First-principles data

Q: What does r2SCAN give for CoNiSi2Ge2 (R3m) (2 + 2 superlattice) (remark: doubtful: the average over energy may be far from the value at the Fermi level itself, and can even change the other way)?
A: The density of states within about 0.4 eV of the Fermi level is 0.229 states/eV per atom.

Task: estimate the EAM (force field) result for AuCuPd (No. 10) (superlattice with a 1 + 1 repeat) (remark: doubtful: it relaxed to a cell whose proportions differ from the given one's by over 8%).
Answer: volume 15 Å³ per atom

Task: estimate the PBEsol result for AlInPBr (No. 6) (superlattice with a 4 + 4 repeat).
Answer: volume 25 Å³ per atom

Q: What does LDA give for a two-dimensional crystal of WSTe (bilayer, one layer rotated by 180°, S directly above Te) (remark: doubtful)?
A: The ionization energy is 3.4 eV.

Q: What does PBE give for PbTiN2 (No. 46) (remark: doubtful: it includes the strain energy of another functional's geometry)?
A: The formation energy is -0.7 eV per atom.

Task: estimate the LDA result for ZrVRe (No. 74).
Answer: density of states within about 0.4 eV of the Fermi level 0.690 states/eV per atom

Q: What does PBE give for AlGaP2 (No. 156) (superlattice with a 4 + 4 repeat)?
A: The density is 3.158 g/cm³, the mean distance to the nearest neighbour is 2.381 Å, the lattice constant a is 3.884 Å, the lattice constant c is 25.54 Å, the mean distance from Al to its 4 nearest neighbours is 2.382 Å and the mean distance from Ga to its 4 nearest neighbours is 2.385 Å.

Task: estimate the optB86b-vdW result for a two-dimensional crystal of TaS2 (180°-twisted bilayer, S-on-S stacking).
Answer: density of states within about 0.2 eV of the Fermi level 0.753 states/eV per atom

Task: estimate the PBEsol result for MnPtTe2 (No. 51).
Answer: lattice constant a 5.515 Å, lattice constant b 4.130 Å, lattice constant c 7.238 Å, density 10.18 g/cm³, mean distance to the nearest neighbour 2.735 Å and mean distance from Te to its 6 nearest neighbours 2.767 Å

Q: What does PBE+D3(BJ) give for HfZrSe2Te2 (No. 12) (superlattice with a 2 + 2 repeat)?
A: The formation energy is -1.1 eV per atom.

Q: What does PBE give for ZrTi (No. 187) (superlattice with a 3 + 3 repeat)?
A: The density of states within about 0.4 eV of the Fermi level is 1.195 states/eV per atom.

Task: estimate the PBEsol+D3(BJ) result for a two-dimensional crystal of GaSe (bilayer, one layer rotated by 180°, Se directly above Ga).
Answer: electron affinity 3.8 eV

Q: What does MACE-MPA-0 (machine-learned potential) give for ZrN (No. 194)?
A: The volume is 12 Å³ per atom.
Experiment gives ZrN (Fm-3m) a volume of 11.99 Å³/atom (diffraction).

Q: What does PBEsol give for Ti2AlC MAX phase?
A: The formation energy is -0.8 eV per atom.

Q: What does LDA give for HfTiC2 (No. 187)?
A: The density of states within about 0.4 eV of the Fermi level is 0.148 states/eV per atom.

Task: estimate the revTPSS result for CsCaYTe3 (No. 63) (remark: doubtful: it includes the strain energy of another functional's geometry).
Answer: formation energy -1.4 eV per atom

Task: estimate the HSEsol result for a two-dimensional crystal of ZrSSe (bilayer, one layer rotated by 180°, S directly above Zr) (remark: doubtful).
Answer: ionization energy 6.3 eV

Q: What does rSCAN give for LaGe2 (No. 191)?
A: The calculated band gap is 0.0 eV.
Experiment gives LaGe2 (phase not stated) a band gap of 0 eV (a metal, no gap).

Q: What does HSE06 give for a two-dimensional crystal of C (bilayer, parallel stacking, C above a hollow site) (remark: doubtful)?
A: The work function is 4.3 eV.

Q: What does PBE give for NiAuMgZn (No. 123) (superlattice with a 2 + 2 repeat)?
A: The volume is 15 Å³ per atom.

Task: estimate the PBE result for Bi2ScAlO6 (R3) (1 + 1 superlattice) (remark: doubtful).
Answer: hole mass (harmonic mean over directions) 2.050 m_e

Task: estimate the PBE result for Cs2HgPbF6 (No. 123) (superlattice with a 1 + 1 repeat).
Answer: bulk modulus 43 GPa

Q: What does MACE-MPA-0+D3(BJ) (machine-learned potential) give for WMoS4 (No. 187)?
A: The volume is 18 Å³ per atom.

Q: What does PBEsol give for cadmium thiogallate (CdGa2S4)?
A: The electron effective mass is 0.20 electron masses.
Experiment gives it an electron mass of 0.21 m_e (single crystal, along c, 10 K, analysis of measured exciton spectra).